First-principles data

Calculations on WRuIr2O8 (Pmmm) with DFT (PBE) yield a calculated band-gap energy of 0.00 eV.
Calculations on W3MoS6Te2 (Pm) (-0.75% equibiaxial strain in (001)) with PBE+D3(BJ) yield a calculated band-gap energy of 0.52 eV.
Calculations on Sr2HfSnO6 (Fm-3m) with GW (G0W0@PBE) yield a calculated band-gap energy of 5.33 eV.
With HSE06 hybrid DFT, we obtain for In3AlP2N2 (Amm2) (remark: doubtful: the step to a band edge, which was taken from another method's bands, may not hold here) a calculated band-gap energy of 0.00 eV.
Calculations on Sn3Sb4 (Fd-3m) (at 3 GPa) with HSE06 hybrid DFT yield a calculated band-gap energy of 0.00 eV.
With PBE0@PBE, we obtain for K4SnS4 (P-43m) (-1.5% equibiaxial strain in (001)) a calculated band-gap energy of 3.58 eV.
Calculations on NbMoS4 (P-6m2) ([1-100] axis strained uniaxially by -1%) with PBE+D3(BJ) yield a calculated band-gap energy of 0.00 eV.
With RPBE, we obtain for Ag3Cu3Pb2 (Pmm2) (using the Ag3Cu3Sn2 cell parameters) a calculated band-gap energy of 0.00 eV.
Calculations on RuOS (Pmn2_1) ((001)-plane biaxial strain: +1.6%, cell clamped out of plane) with DFT (PBE) yield a calculated band-gap energy of 1.28 eV.
In the lab, HgS (α (trigonal)) shows a band gap of 2.0 eV. Calculations on HgS (P63mc) with HSE06 hybrid DFT yield a calculated band-gap energy of 0.43 eV.
With GW (G0W0@PBE), we obtain for Li4Cl3Br (Cmmm) ([100] axis strained uniaxially by -3%) a calculated band-gap energy of 8.05 eV.
With AM05, we obtain for sinoite (disilicon dinitride oxide) (external pressure of 4 GPa) a calculated band-gap energy of 5.34 eV.
With HSE06@PBE, we obtain for GeSn3O8 (C2/m) a calculated band-gap energy of 2.74 eV.
Experimentally, unstrained ZrO2 (P21/c) has a band gap of 5.5 eV. With DFT (PBEsol), we obtain for ZrO2 (Pbcn) (+4.5% shear strain between [100] and [001]) a calculated band-gap energy of 3.71 eV.
Calculations on Hf3TiAl2C2 (P3m1) (+0.75% equibiaxial strain in (10-10)) with r2SCAN meta-GGA yield a calculated band-gap energy of 0.00 eV.
With AM05, we obtain for VMnZn6 (P4/mmm) (-0.8% biaxial strain in the (001) plane) (remark: doubtful) a calculated band-gap energy of 0.00 eV.